Relaxed structures from a DFT study of vanadium (V, which isn't a vacancy) on Pb's site in PbZrO3 (Pbam)

They can include metastable forms and reference structures, such as a clean host or a free molecule. Learned potentials proposed many of the starting structures, and made any amorphous part.

A periodic cell (O48Pb15VZr16, charge +3), relaxed in r2SCAN with forces of up to 0.30 eV/Å left:
80
Lattice="-5.9157 0 8.2202 5.9157 0 8.2202 0 11.8259 0" pbc="T T T"
O 0.543 2.422 1.399
O -0.031 8.914 1.613
O -0.116 5.72 2.147
Zr -1.367 7.351 2.071
Zr 1.476 10.428 2.145
O -0.153 11.734 2.464
O -1.268 1.916 4.099
O 1.547 4.096 4.072
Pb -1.709 4.381 4.104
O -1.658 7.722 4.1
O 1.428 9.982 4.088
Pb 1.193 1.431 4.241
Pb 1.793 7.327 4.167
Pb -1.345 10.367 4.271
O -3.085 6.024 5.828
O -0.055 11.791 5.767
O -2.934 0.006 5.853
O 2.804 0.107 5.921
O 2.855 6.033 5.872
Zr 4.289 1.383 6.022
O -0.082 5.826 6.038
Zr 1.441 4.428 6.135
Zr -1.562 1.477 6.188
Zr -4.369 4.48 6.2
Zr -1.432 7.367 6.182
Zr 1.48 10.31 6.186
O 0.281 2.732 6.34
O -2.636 3.213 6.277
O 3.29 3.161 6.291
O -0.146 8.965 6.373
O 2.925 8.87 6.51
O -3.06 8.926 6.569
O 4.677 1.092 8.215
O -1.219 1.216 8.219
V -5.428 1.418 8.213
Pb 1.22 1.498 8.212
Pb -1.618 4.424 8.217
Pb 4.189 4.469 8.215
O 1.8 4.677 8.218
O -4.034 4.752 8.217
O -1.704 7.01 8.218
O 4.166 7.012 8.219
Pb 1.805 7.338 8.221
Pb -4.209 7.531 8.217
Pb 4.44 10.045 8.219
Pb -1.351 10.231 8.217
O 1.226 10.727 8.216
O -4.668 11.664 8.218
O -3.057 8.931 9.864
O 2.928 8.872 9.921
O 0.289 2.726 10.096
O 3.295 3.164 10.145
O -0.142 8.961 10.058
Zr -1.563 1.48 10.248
O -2.632 3.219 10.161
Zr -4.367 4.486 10.236
Zr 1.481 10.308 10.247
Zr 1.442 4.429 10.299
Zr -1.432 7.368 10.254
Zr 4.29 1.38 10.409
O -0.087 5.822 10.399
O 2.801 0.111 10.507
O -2.936 0.01 10.589
O -3.089 6.03 10.607
O 2.85 6.038 10.564
O -0.058 11.788 10.667
Pb 1.189 1.439 12.184
Pb -1.352 10.374 12.168
O -1.264 1.919 12.337
Pb -1.707 4.386 12.33
Pb 1.794 7.324 12.28
O -1.657 7.721 12.335
O 1.432 9.986 12.344
O 1.55 4.096 12.362
O -0.155 11.729 13.974
O -0.112 5.722 14.286
Zr 1.477 10.428 14.289
Zr -1.366 7.351 14.367
O -0.031 8.913 14.825
O 0.53 2.425 15.024

A periodic cell (O48Pb15VZr16, charge +1, atomic moments summing to 1.8 μB), relaxed in r2SCAN with forces of up to 0.13 eV/Å left:
80
Lattice="-5.9157 0 8.2202 5.9157 0 8.2202 0 11.8259 0" pbc="T T T"
O 0.384 2.571 1.502
O -0.07 8.923 1.65
O -0.096 5.76 2.131
Zr -1.396 7.353 2.06
O -0.087 11.778 2.462
O -1.266 1.908 4.098
O 1.554 4.094 4.066
Pb 1.799 7.317 4.097
O -1.643 7.729 4.1
O 1.372 10.012 4.078
Pb 1.193 1.416 4.186
Pb -1.78 4.393 4.187
Pb -1.212 10.389 4.193
O -3.065 5.986 5.83
O 2.849 6.022 5.833
O -0.033 11.799 5.779
O -2.938 0.021 5.897
O 2.864 0.09 5.951
O -0.096 5.826 6.027
Zr 4.35 1.444 6.11
Zr 1.435 4.438 6.14
Zr -1.534 1.48 6.172
Zr -4.47 4.39 6.217
Zr -1.44 7.372 6.168
Zr 1.534 10.329 6.155
Zr -4.402 10.426 6.172
O -2.659 3.19 6.29
O 3.227 3.16 6.294
O 0.263 2.755 6.364
O -0.14 8.966 6.387
O 2.894 8.835 6.485
O -3.078 8.863 6.522
O 4.622 1.127 8.217
O -1.213 1.199 8.217
V -5.265 1.404 8.216
Pb 1.227 1.502 8.218
Pb -1.663 4.437 8.217
Pb 4.182 4.418 8.217
O 1.78 4.698 8.217
O -4.045 4.763 8.217
O -1.726 7.021 8.218
O 4.139 6.996 8.218
Pb 1.795 7.404 8.219
Pb -4.187 7.453 8.22
Pb -1.233 10.248 8.218
Pb 4.609 10.19 8.217
O 1.208 10.709 8.216
O -4.727 11.258 8.217
O 2.897 8.839 9.946
O -3.076 8.866 9.913
O -0.137 8.963 10.047
O 0.267 2.753 10.074
O -2.658 3.192 10.144
O 3.232 3.164 10.14
Zr -4.47 4.392 10.219
Zr 4.348 1.445 10.325
Zr -1.534 1.48 10.262
Zr 1.437 4.439 10.294
Zr -1.44 7.372 10.268
Zr 1.533 10.33 10.278
Zr -4.403 10.426 10.261
O -0.098 5.823 10.407
O -2.942 0.026 10.543
O 2.862 0.091 10.479
O -3.068 5.989 10.605
O 2.844 6.029 10.6
O -0.035 11.798 10.656
Pb 1.194 1.421 12.24
Pb -1.78 4.398 12.248
Pb -1.212 10.391 12.242
O -1.263 1.91 12.337
Pb 1.8 7.317 12.343
O -1.644 7.728 12.336
O 1.555 4.095 12.369
O 1.374 10.011 12.355
O -0.088 11.774 13.97
O -0.092 5.762 14.301
Zr -1.395 7.352 14.377
O -0.069 8.922 14.784
O 0.382 2.571 14.931

A periodic cell (O48Pb15VZr16, charge -1, atomic moments summing to 1.9 μB), relaxed in r2SCAN with forces of up to 0.20 eV/Å left:
80
Lattice="-5.9157 0 8.2202 5.9157 0 8.2202 0 11.8259 0" pbc="T T T"
O 0.318 2.689 1.943
O -0.111 8.91 1.92
Zr 1.462 4.47 2.078
O -0.082 5.801 2.136
Zr -1.411 7.347 2.087
O -0.1 11.694 2.416
O -1.335 1.809 4.078
O 1.629 4.077 4.112
Pb 1.809 7.452 4.075
O -1.679 7.692 4.119
O 1.364 9.985 4.118
Pb -1.158 10.356 4.092
Pb 1.176 1.562 4.188
Pb -1.713 4.315 4.255
O -3.047 5.966 5.842
O -0.083 11.733 5.807
O 2.801 6.049 5.935
O -2.968 0.025 6.002
O 2.907 0.07 6.027
O -0.151 5.745 5.961
Zr -1.536 1.447 6.162
Zr 4.414 1.434 6.185
O 0.283 2.688 6.175
O -2.605 3.212 6.196
Zr 1.468 4.458 6.17
Zr -1.414 7.347 6.177
Zr -4.383 10.429 6.156
Zr 1.544 10.386 6.163
O 3.177 3.104 6.422
O -3.09 8.762 6.377
O 2.845 8.833 6.421
O -0.103 8.897 6.46
O 4.845 1.213 8.216
O -1.187 1.373 8.218
Pb 1.271 1.714 8.218
V -5.436 2.58 8.216
O -4.173 4.329 8.217
Pb -1.599 4.361 8.22
O 1.196 4.377 8.217
Pb 4.248 4.43 8.218
O -1.74 7.022 8.217
O 4.3 7.389 8.217
Pb 1.844 7.521 8.229
Pb -4.183 7.705 8.224
Pb 4.727 10.055 8.226
Pb -1.14 10.233 8.223
O -4.655 10.366 8.216
O 1.191 10.681 8.216
O 3.18 3.11 10.009
O -3.075 8.776 10.044
O 2.855 8.845 10.005
O -0.092 8.886 9.967
Zr 4.414 1.435 10.249
O -2.6 3.22 10.238
Zr -1.536 1.449 10.274
O 0.289 2.682 10.257
Zr 1.466 4.46 10.265
Zr -1.416 7.347 10.26
Zr -4.382 10.43 10.281
Zr 1.543 10.388 10.273
O -2.975 0.035 10.435
O 2.9 0.078 10.401
O -0.163 5.734 10.467
O 2.791 6.06 10.482
O -3.057 5.976 10.591
O -0.091 11.727 10.626
Pb 1.178 1.564 12.25
Pb -1.714 4.322 12.185
O 1.629 4.079 12.321
O -1.676 7.692 12.315
O 1.364 9.983 12.315
O -1.331 1.813 12.355
Pb 1.808 7.457 12.383
Pb -1.165 10.354 12.355
O -0.093 11.7 14.009
O -0.073 5.809 14.296
Zr 1.463 4.47 14.357
Zr -1.411 7.349 14.352
O 0.318 2.69 14.491
O -0.119 8.918 14.505

A periodic cell (O48Pb15VZr16, charge -1, atomic moments summing to 3.3 μB), relaxed in r2SCAN with forces of up to 0.20 eV/Å left:
80
Lattice="-5.9157 0 8.2202 5.9157 0 8.2202 0 11.8259 0" pbc="T T T"
O -0.135 8.931 1.828
O 0.289 2.71 2.051
Zr 1.439 4.46 2.091
Zr -1.426 7.36 2.077
O -0.034 5.857 2.186
O -0.066 11.713 2.437
Pb 1.809 7.45 4.032
Pb 1.176 1.547 4.12
O -1.335 1.796 4.11
O 1.672 4.062 4.121
O -1.669 7.708 4.115
O 1.356 9.959 4.12
Pb -1.171 10.388 4.118
Pb -1.768 4.331 4.193
O -3.003 5.925 5.828
O -0.057 11.743 5.811
O 2.886 5.96 5.913
O -2.952 0 5.965
O 2.96 0.014 6.024
O -0.101 5.802 5.989
Zr -1.534 1.444 6.169
Zr 4.419 1.454 6.169
Zr 1.429 4.461 6.151
Zr -1.415 7.353 6.174
Zr -4.381 10.42 6.156
Zr 1.554 10.38 6.158
O 0.248 2.736 6.291
O -2.651 3.17 6.254
O -3.146 8.717 6.337
O 3.183 3.088 6.386
O 2.821 8.789 6.455
O -0.132 8.926 6.456
O 4.819 1.232 8.216
O -1.184 1.261 8.217
Pb 1.268 1.645 8.217
V -5.458 2.636 8.217
Pb -1.723 4.349 8.219
O -4.197 4.407 8.218
O 1.56 4.538 8.216
Pb 4.136 4.454 8.219
O -1.776 7.059 8.217
O 4.225 7.157 8.217
Pb 1.795 7.518 8.229
Pb -4.206 7.658 8.224
Pb 4.757 10.194 8.228
Pb -1.131 10.26 8.222
O -4.633 10.435 8.216
O 1.188 10.693 8.216
O 2.835 8.803 9.968
O -0.118 8.913 9.969
O 0.254 2.731 10.142
O 3.185 3.095 10.05
O -3.131 8.731 10.088
O -2.644 3.178 10.177
Zr -1.535 1.447 10.267
Zr 4.418 1.455 10.264
Zr 1.427 4.464 10.281
Zr -1.415 7.353 10.261
Zr -4.379 10.422 10.281
Zr 1.552 10.383 10.279
O 2.952 0.022 10.404
O -0.113 5.791 10.438
O -2.965 0.015 10.472
O 2.875 5.971 10.504
O -3.013 5.936 10.607
O -0.064 11.738 10.616
Pb -1.77 4.339 12.245
Pb 1.172 1.548 12.313
O -1.332 1.8 12.323
O 1.671 4.066 12.312
O -1.669 7.71 12.319
O 1.356 9.958 12.312
Pb -1.168 10.391 12.329
Pb 1.807 7.456 12.431
O -0.057 11.719 13.992
O -0.025 5.867 14.245
Zr 1.438 4.462 14.347
O 0.287 2.713 14.383
Zr -1.426 7.363 14.364
O -0.147 8.941 14.597

A periodic cell (O48Pb15VZr16, charge -3, atomic moments summing to 1.8 μB), relaxed in r2SCAN with forces of up to 0.12 eV/Å left:
80
Lattice="-5.9157 0 8.2202 5.9157 0 8.2202 0 11.8259 0" pbc="T T T"
O -0.124 8.944 1.877
Zr -1.448 1.465 2.014
O 0.275 2.696 2.081
Zr 1.403 4.44 2.055
Zr -1.397 7.374 2.095
O 0.002 5.912 2.296
O -0.075 11.687 2.398
O -1.446 1.706 4.093
Pb 1.802 7.36 4.051
O -1.64 7.76 4.128
O 1.374 9.986 4.121
Pb -1.152 10.421 4.088
Pb 1.234 1.629 4.186
O 1.704 4.071 4.162
Pb -1.76 4.335 4.288
O -2.975 5.935 5.788
O 2.877 6.011 5.839
O -0.063 11.723 5.861
O -0.076 5.801 5.98
O 2.982 11.818 6.048
Zr -1.531 1.446 6.149
O 0.253 2.691 6.069
O -2.936 11.808 6.052
O -2.658 3.181 6.223
Zr 1.495 4.454 6.219
Zr -1.399 7.354 6.166
Zr -4.37 10.414 6.153
Zr 1.576 10.392 6.161
O -3.12 8.726 6.387
O 3.092 3.018 6.458
O 2.842 8.789 6.479
O -0.099 8.899 6.481
O 4.855 1.169 8.213
O -1.187 1.441 8.217
Pb 1.243 1.723 8.222
V -5.618 2.822 8.218
O 0.88 4.153 8.216
Pb -1.647 4.351 8.219
O -4.236 4.475 8.218
Pb 4.059 4.493 8.217
O -1.754 7.053 8.217
O 4.333 7.186 8.217
Pb 1.857 7.529 8.227
Pb -4.164 7.639 8.228
Pb -1.099 10.237 8.224
Pb 4.769 10.231 8.241
O -4.658 10.408 8.216
O 1.215 10.643 8.216
O 2.863 8.81 9.942
O -0.082 8.883 9.945
O 3.096 3.024 9.979
O -3.095 8.748 10.033
O -2.647 3.196 10.204
Zr 1.494 4.459 10.213
Zr -1.532 1.448 10.289
Zr -1.401 7.354 10.271
Zr -4.366 10.415 10.286
Zr 1.572 10.393 10.278
O -2.953 0.003 10.385
O 2.963 0.007 10.383
O 0.263 2.682 10.358
O -0.096 5.784 10.445
O -2.992 5.952 10.643
O 2.861 6.027 10.581
O -0.074 11.717 10.57
Pb -1.757 4.341 12.148
Pb 1.238 1.63 12.249
O -1.45 1.724 12.337
O 1.7 4.077 12.269
O -1.641 7.756 12.307
O 1.374 9.978 12.311
Pb 1.799 7.364 12.415
Pb -1.154 10.418 12.369
O -0.054 11.708 14.012
O 0.021 5.931 14.141
Zr -1.397 7.378 14.348
Zr -1.444 1.467 14.417
O 0.274 2.703 14.354
Zr 1.404 4.44 14.38
O -0.146 8.966 14.543

A periodic cell (O48Pb15VZr16, charge -3, atomic moments summing to 3.2 μB), relaxed in r2SCAN with forces of up to 0.16 eV/Å left:
80
Lattice="-5.9157 0 8.2202 5.9157 0 8.2202 0 11.8259 0" pbc="T T T"
O -0.098 8.918 1.805
O 0.263 2.74 2.069
Zr 1.444 4.465 2.102
Zr -1.389 7.376 2.092
O 0.028 5.905 2.253
O -0.105 11.671 2.354
O -1.445 1.701 4.072
Pb 1.844 7.439 4.108
O -1.57 7.726 4.135
O 1.31 9.997 4.111
Pb -1.159 10.416 4.125
Pb 1.224 1.651 4.198
O 1.706 4.091 4.166
Pb -1.776 4.386 4.201
O -2.954 5.917 5.802
O 2.966 5.934 5.789
O -0.059 11.734 5.85
O 0.255 2.689 6.039
O -0.033 5.847 6.031
O -2.92 11.807 6.021
O 2.947 0.009 6.069
Zr -1.524 1.465 6.147
Zr -4.369 10.436 6.142
Zr 4.428 1.443 6.183
O -2.658 3.18 6.228
Zr -1.403 7.37 6.174
O 2.823 8.742 6.245
Zr 1.563 10.364 6.17
Zr 1.483 4.474 6.29
O -3.13 8.734 6.333
O -0.142 8.952 6.442
O 3.1 3.027 6.472
O 4.858 1.191 8.215
O -1.195 1.418 8.218
Pb 1.249 1.672 8.231
V -5.572 2.741 8.217
O 0.788 3.991 8.215
Pb -1.669 4.339 8.221
O -4.272 4.433 8.217
Pb 4.071 4.486 8.218
O -1.75 7.116 8.217
O 4.227 7.237 8.217
Pb 1.82 7.407 8.217
Pb -4.203 7.704 8.227
Pb 4.823 10.237 8.232
Pb -1.123 10.256 8.225
O -4.62 10.416 8.216
O 1.205 10.656 8.216
O 3.099 3.026 9.957
O -0.132 8.94 9.988
Zr 1.484 4.48 10.142
O -3.114 8.749 10.088
O -2.649 3.188 10.203
O 2.836 8.751 10.179
Zr 4.426 1.442 10.251
Zr -1.525 1.463 10.291
Zr -1.405 7.367 10.264
Zr -4.367 10.435 10.297
Zr 1.563 10.36 10.265
O 2.938 0.014 10.354
O 0.266 2.675 10.384
O -0.046 5.832 10.399
O -2.933 11.82 10.421
O -2.963 5.925 10.624
O -0.07 11.725 10.575
O 2.966 5.933 10.652
Pb 1.23 1.657 12.242
Pb -1.778 4.383 12.234
O 1.703 4.088 12.265
O -1.571 7.724 12.3
O 1.311 9.998 12.322
Pb -1.154 10.412 12.32
O -1.439 1.717 12.36
Pb 1.844 7.447 12.352
O -0.094 11.685 14.066
O 0.04 5.918 14.181
Zr 1.445 4.463 14.333
Zr -1.386 7.378 14.346
O 0.263 2.744 14.366
O -0.112 8.934 14.619

A periodic cell (O48Pb15VZr16, charge -2, atomic moments summing to 2.6 μB), relaxed in r2SCAN with forces of up to 0.14 eV/Å left:
80
Lattice="-5.9157 0 8.2202 5.9157 0 8.2202 0 11.8259 0" pbc="T T T"
O -0.128 8.938 1.934
O 0.312 2.691 2.057
Zr 1.435 4.457 2.079
Zr -1.408 7.358 2.096
O -0.047 5.852 2.217
O -0.074 11.7 2.424
Pb 1.807 7.421 4.046
O -1.397 1.76 4.082
O 1.667 4.093 4.139
O -1.669 7.721 4.13
O 1.382 9.987 4.122
Pb -1.149 10.38 4.082
Pb 1.208 1.61 4.159
Pb -1.714 4.322 4.296
O -3.021 5.946 5.834
O -0.075 11.722 5.845
O 2.824 6.051 5.868
O -2.956 0.014 6.041
O -0.126 5.759 5.976
O 2.962 0.024 6.051
O 0.267 2.694 6.097
Zr -1.522 1.446 6.154
Zr 4.442 1.448 6.191
O -2.626 3.2 6.203
Zr 1.497 4.462 6.203
Zr -1.405 7.348 6.174
Zr -4.374 10.427 6.152
Zr 1.564 10.395 6.162
O 3.122 3.051 6.446
O -3.105 8.745 6.373
O 2.849 8.818 6.459
O -0.095 8.889 6.461
O 4.869 1.176 8.216
O -1.188 1.439 8.218
Pb 1.247 1.738 8.22
V -5.556 2.707 8.218
O 0.965 4.223 8.217
Pb -1.606 4.346 8.221
O -4.225 4.384 8.218
Pb 4.132 4.445 8.216
O -1.744 7.066 8.217
O 4.339 7.322 8.217
Pb 1.861 7.526 8.226
Pb -4.169 7.687 8.224
Pb 4.727 10.104 8.227
Pb -1.109 10.221 8.221
O -4.659 10.353 8.216
O 1.203 10.643 8.215
O 3.124 3.057 9.986
O 2.859 8.828 9.967
O -0.083 8.878 9.965
O -3.091 8.759 10.051
Zr 4.44 1.449 10.243
O -2.621 3.208 10.23
Zr 1.494 4.464 10.232
Zr -1.523 1.448 10.284
O 0.273 2.687 10.332
Zr -1.407 7.349 10.262
Zr -4.373 10.428 10.284
Zr 1.561 10.396 10.273
O -2.965 0.025 10.397
O 2.952 0.032 10.376
O -0.14 5.747 10.452
O -3.032 5.956 10.599
O 2.814 6.061 10.551
O -0.083 11.715 10.585
Pb -1.717 4.33 12.143
Pb 1.209 1.613 12.277
O 1.664 4.096 12.294
O -1.667 7.72 12.304
O 1.383 9.985 12.31
O -1.393 1.766 12.352
Pb 1.807 7.426 12.408
Pb -1.152 10.378 12.365
O -0.066 11.707 14.002
O -0.038 5.86 14.219
Zr -1.407 7.36 14.342
O 0.314 2.691 14.38
Zr 1.436 4.457 14.357
O -0.137 8.947 14.493

A periodic cell (O48Pb15VZr16, atomic moments summing to 2.6 μB), relaxed in r2SCAN:
80
Lattice="-5.9157 0 8.2202 5.9157 0 8.2202 0 11.8259 0" pbc="T T T"
O -0.153 8.924 1.792
O 0.222 2.777 1.881
Zr 1.445 4.482 2.095
Zr -1.444 7.351 2.07
O -0.036 5.864 2.181
O -0.07 11.731 2.429
Pb 1.809 7.456 4.029
O -1.302 1.827 4.098
O 1.617 4.053 4.11
Pb -1.788 4.348 4.125
O -1.665 7.712 4.113
O 1.333 9.961 4.12
Pb -1.177 10.366 4.145
Pb 1.159 1.501 4.197
O -3.001 5.926 5.848
O -0.035 11.783 5.785
O 2.909 5.919 5.852
O 2.92 0.031 6.024
O -0.083 5.827 6.032
O -2.935 11.808 5.96
Zr 1.419 4.458 6.15
Zr 4.395 1.438 6.163
Zr -1.552 1.458 6.169
Zr -1.423 7.356 6.177
Zr -4.391 10.425 6.156
Zr 1.535 10.357 6.164
O 0.243 2.747 6.334
O -2.679 3.153 6.269
O -3.166 8.719 6.329
O 3.172 3.086 6.364
O 2.799 8.769 6.449
O -0.173 8.971 6.421
O -1.187 1.212 8.218
O 4.837 1.252 8.217
Pb 1.244 1.55 8.217
V -5.266 2.434 8.217
O -4.224 4.349 8.217
Pb -1.752 4.36 8.218
Pb 4.097 4.436 8.22
O 1.722 4.663 8.216
O 4.142 7.044 8.216
O -1.785 7.085 8.217
Pb 1.77 7.469 8.225
Pb -4.221 7.669 8.224
Pb 4.759 10.224 8.228
Pb -1.186 10.278 8.22
O -4.64 10.455 8.217
O 1.158 10.705 8.216
O 2.815 8.785 9.972
O -0.159 8.959 10.005
O 0.25 2.742 10.1
O 3.18 3.095 10.075
O -3.153 8.731 10.098
O -2.673 3.161 10.163
Zr 4.395 1.435 10.27
Zr -1.553 1.46 10.267
Zr 1.418 4.461 10.283
Zr -1.425 7.359 10.26
Zr -4.39 10.425 10.282
Zr 1.535 10.357 10.273
O 2.91 0.042 10.405
O -0.099 5.813 10.399
O -2.946 11.821 10.478
O -3.01 5.932 10.588
O 2.895 5.932 10.568
O -0.041 11.779 10.648
Pb 1.158 1.5 12.233
O -1.303 1.829 12.335
O 1.618 4.057 12.323
Pb -1.784 4.361 12.306
O -1.664 7.712 12.321
O 1.335 9.961 12.314
Pb -1.177 10.368 12.303
Pb 1.803 7.459 12.432
O -0.062 11.738 13.999
O -0.024 5.876 14.247
Zr 1.447 4.481 14.34
Zr -1.443 7.352 14.368
O 0.217 2.783 14.555
O -0.163 8.934 14.635

A periodic cell (O48Pb15VZr16, charge +2, atomic moments summing to 0.9 μB), relaxed in r2SCAN with forces of up to 0.17 eV/Å left:
80
Lattice="-5.9157 0 8.2202 5.9157 0 8.2202 0 11.8259 0" pbc="T T T"
O 0.418 2.524 1.446
O -0.048 8.924 1.626
O -0.107 5.744 2.141
Zr -1.385 7.355 2.064
Zr 1.485 10.421 2.117
O -0.118 11.751 2.485
O -1.27 1.913 4.095
O 1.557 4.104 4.068
Pb 1.781 7.3 4.121
O -1.668 7.724 4.099
O 1.431 9.987 4.085
Pb 1.2 1.429 4.226
Pb -1.758 4.373 4.168
Pb -1.321 10.391 4.236
O -3.082 5.993 5.837
O -0.041 11.793 5.76
O -2.925 0 5.865
O 2.846 0.099 5.94
O 2.838 6.04 5.865
O -0.099 5.82 6.025
Zr 4.335 1.424 6.077
Zr 1.435 4.43 6.139
Zr -1.549 1.475 6.179
Zr -4.445 4.408 6.215
Zr -1.443 7.366 6.172
Zr 1.503 10.319 6.175
O 0.271 2.737 6.341
O -2.656 3.192 6.283
O 3.245 3.155 6.302
O -0.141 8.962 6.379
O 2.925 8.871 6.522
O -3.068 8.899 6.561
O 4.675 1.08 8.217
O -1.217 1.206 8.218
V -5.334 1.389 8.221
Pb 1.228 1.503 8.214
Pb -1.654 4.434 8.215
Pb 4.191 4.431 8.215
O 1.78 4.682 8.217
O -4.042 4.755 8.217
O -1.712 7.014 8.217
O 4.157 6.999 8.217
Pb 1.801 7.363 8.217
Pb -4.203 7.49 8.218
Pb 4.466 10.098 8.218
Pb -1.311 10.216 8.217
O 1.221 10.732 8.215
O -4.689 11.536 8.216
O -3.064 8.904 9.872
O 2.928 8.875 9.905
O -0.135 8.955 10.049
O 0.279 2.731 10.095
O 3.25 3.16 10.136
O -2.65 3.199 10.152
Zr -4.444 4.414 10.22
Zr -1.549 1.477 10.255
Zr 1.436 4.432 10.293
Zr -1.442 7.367 10.262
Zr 1.501 10.317 10.259
Zr 4.33 1.421 10.357
O -0.105 5.813 10.409
O 2.84 0.102 10.485
O -2.931 0.009 10.576
O -3.086 5.998 10.598
O 2.832 6.047 10.569
O -0.046 11.789 10.675
Pb 1.197 1.432 12.201
Pb -1.326 10.396 12.204
O -1.265 1.918 12.34
Pb -1.754 4.38 12.263
Pb 1.779 7.298 12.323
O -1.666 7.721 12.335
O 1.439 9.986 12.346
O 1.557 4.104 12.366
O -0.121 11.743 13.943
O -0.103 5.745 14.293
Zr 1.485 10.421 14.315
Zr -1.382 7.354 14.371
O -0.046 8.921 14.808
O 0.415 2.522 14.987

A periodic cell (O48Pb15VZr16, charge +3), relaxed in r2SCAN with forces of up to 0.37 eV/Å left:
80
Lattice="-5.9157 0 8.2202 5.9157 0 8.2202 0 11.8259 0" pbc="T T T"
O -0.085 3.032 1.555
Zr -1.385 7.384 2.015
O -0.255 9.134 1.958
O 0.054 5.934 2.378
O 0.447 0.598 2.701
V 0.441 1.601 4.107
O -1.269 1.967 4.106
O 1.266 3.158 4.107
Pb -1.687 4.703 4.108
Pb 1.708 7.272 4.106
O -1.659 7.737 4.107
Pb -1.202 10.084 4.107
O 1.297 10.068 4.107
O 0.445 0.596 5.515
O 2.94 5.767 5.655
O -2.894 5.857 5.84
O 0.055 5.934 5.835
O 3.187 11.616 6.046
O -2.755 11.712 6.036
Zr 4.356 1.454 6.129
Zr 1.633 10.317 6.123
Zr -1.385 7.384 6.199
Zr -4.331 10.388 6.19
Zr -1.614 1.539 6.325
Zr 1.427 4.374 6.254
O -3.165 8.671 6.347
O -0.255 9.133 6.257
O 2.732 8.672 6.377
O -2.962 2.955 6.533
O 3.01 2.962 6.511
O -0.086 3.033 6.656
Pb 4.677 10.295 8.15
O -1.194 1.002 8.219
O 4.723 0.999 8.216
Pb -4.71 1.584 8.156
Pb 4.288 4.365 8.15
O -4.258 4.852 8.243
O 1.657 4.851 8.191
O -1.744 7.095 8.23
O 4.172 7.095 8.204
Pb -4.17 7.453 8.154
O 1.173 10.643 8.164
Pb 1.206 1.584 8.279
Pb -1.628 4.363 8.282
Pb 1.746 7.455 8.281
Pb -1.238 10.296 8.288
O -4.742 10.643 8.27
O 0.047 2.926 9.936
O -2.907 2.962 9.922
O 2.953 2.955 9.9
Zr 4.301 1.541 10.109
O -3.184 8.671 10.059
O 2.753 8.674 10.084
O -0.178 9.007 10.123
Zr -4.489 4.375 10.179
Zr 1.585 10.389 10.245
Zr -1.56 1.455 10.307
Zr 1.422 4.463 10.292
Zr -1.429 7.401 10.307
Zr -4.282 10.317 10.311
O -2.727 11.615 10.389
O 3.161 11.712 10.395
O -0.052 5.89 10.485
O 0.162 0.099 10.588
O 3.02 5.859 10.594
O -2.978 5.768 10.779
Pb 1.181 1.432 12.328
O -1.273 1.781 12.328
O 1.551 4.076 12.327
Pb -1.508 4.578 12.326
Pb 1.79 7.544 12.328
O -1.643 7.744 12.327
O 1.441 10.05 12.327
Pb -1.108 10.336 12.33
O 0.161 0.097 14.065
O -0.051 5.89 14.17
Zr -1.429 7.402 14.347
Zr 1.423 4.461 14.361
O -0.178 9.007 14.53
O 0.048 2.926 14.719

A periodic cell (O48Pb15VZr16, charge +1, atomic moments summing to 1.8 μB), relaxed in r2SCAN with forces of up to 0.18 eV/Å left:
80
Lattice="-5.9157 0 8.2202 5.9157 0 8.2202 0 11.8259 0" pbc="T T T"
O 0.008 2.968 1.642
O -0.275 9.13 1.944
Zr -1.404 7.383 2.035
Zr 1.436 4.382 2.084
O 0.058 5.952 2.319
O 0.32 0.394 2.607
V 0.622 1.59 4.101
O -1.329 1.903 4.105
O 1.333 3.489 4.11
Pb -1.759 4.561 4.107
Pb 1.747 7.389 4.104
O -1.667 7.768 4.108
O 1.328 10 4.106
Pb -1.178 10.194 4.102
O 0.326 0.404 5.604
O 2.97 5.803 5.675
O -2.9 5.859 5.835
O 0.059 5.952 5.896
Zr 4.39 1.461 6.146
Zr 1.436 4.383 6.128
Zr 1.568 10.405 6.119
O 3.172 11.647 6.053
O -2.78 11.687 6.064
Zr -1.548 1.478 6.209
Zr -1.402 7.384 6.18
Zr -4.358 10.378 6.187
O -0.274 9.131 6.272
O -3.194 8.665 6.367
O 2.709 8.698 6.37
O -2.884 2.984 6.477
O 3.041 2.967 6.503
O -0.001 2.982 6.591
O -1.168 1.033 8.211
O 4.747 1.035 8.224
Pb -4.7 1.589 8.222
Pb 1.217 1.592 8.213
Pb -1.718 4.338 8.218
Pb 4.188 4.341 8.213
O 1.713 4.805 8.184
O -1.762 7.108 8.228
O 4.154 7.106 8.206
Pb -4.169 7.444 8.21
Pb 1.742 7.446 8.224
Pb 4.654 10.325 8.161
O 1.16 10.635 8.176
O -4.21 4.801 8.252
Pb -1.263 10.322 8.275
O -4.754 10.632 8.255
O -2.875 2.966 9.931
O 0.094 2.901 9.957
O 3.031 2.984 9.957
O -3.21 8.693 10.069
O 2.725 8.669 10.062
O -0.204 9.015 10.117
Zr 4.363 1.477 10.222
Zr 1.556 10.376 10.247
Zr -1.526 1.46 10.29
Zr 1.429 4.464 10.261
Zr -1.45 7.402 10.289
Zr -4.349 10.404 10.312
O -2.747 11.648 10.381
O 3.133 11.685 10.37
O -0.038 5.908 10.501
O 0.137 0.077 10.62
O 3.015 5.862 10.6
O -2.949 5.804 10.762
Pb 1.179 1.452 12.332
O -1.275 1.804 12.328
O 1.561 4.079 12.326
Pb -1.526 4.589 12.325
Pb 1.803 7.489 12.329
O -1.649 7.76 12.327
O 1.424 10.012 12.326
Pb -1.125 10.353 12.331
O 0.135 0.073 14.032
O -0.035 5.909 14.155
Zr 1.431 4.461 14.392
Zr -1.45 7.401 14.363
O -0.205 9.017 14.533
O 0.097 2.898 14.694
